DFT results

According to r2SCAN+D4, VOF3 in Pmm2, No. 25 has a mean atomic volume of 20 A^3/atom. Experiment gives VOF3 (P21/c) a volume of 13.02 Å³/atom (183 K, diffraction).
At the DFT-r2SCAN level, TaCrP in Pnma, No. 62 shows a mean atomic volume of 13 A^3/atom.
At the DFT-PBE level, Sr2ScRuO6 in P21/c, No. 14 shows a mean atomic volume of 13 A^3/atom.
At the r2SCAN+rVV10 level, MnSbClF4 in P-1 shows a mean atomic volume of 17 A^3/atom.
At the DFT-r2SCAN level, Si2O3Br2 in R3, No. 146 shows a mean atomic volume of 21 A^3/atom.
According to r2SCAN+U, Mn2SnO4 in Imma, No. 74 has a mean atomic volume of 13 A^3/atom.
According to r2SCAN+D4, S2O7I3Cl3 in P1, No. 1 has a mean atomic volume of 23 A^3/atom.
According to DFT-PBE, MnTiO4 in I41md, No. 109 has a mean atomic volume of 10 A^3/atom.
According to r2SCAN+rVV10, C6Cl2F4 in C2/m, No. 12 has a mean atomic volume of 14 A^3/atom.
At the DFT-PBE level, PrPdSn in Pnma shows a mean atomic volume of 24 A^3/atom. In the lab, PrPdSn (Pnma) shows a volume of 23.26 Å³/atom (diffraction).
According to HSEsol, MgZnBe4N4 in R3m has a mean atomic volume of 8 A^3/atom.
At the DFT-r2SCAN level, LiScSi in F-43m, No. 216 shows a mean atomic volume of 21 A^3/atom.
At the DFT-r2SCAN level, Li2AuF5 in C2/m, No. 12 shows a mean atomic volume of 14 A^3/atom.
At the DFT-r2SCAN level, La10Pb3I4 in P31m, No. 157 shows a mean atomic volume of 33 A^3/atom.
According to r2SCAN+U, Mn4O7 in R-3, No. 148 has a mean atomic volume of 11 A^3/atom.
According to DFT-r2SCAN, NbBe3 in R-3m, No. 166 has a mean atomic volume of 11 A^3/atom.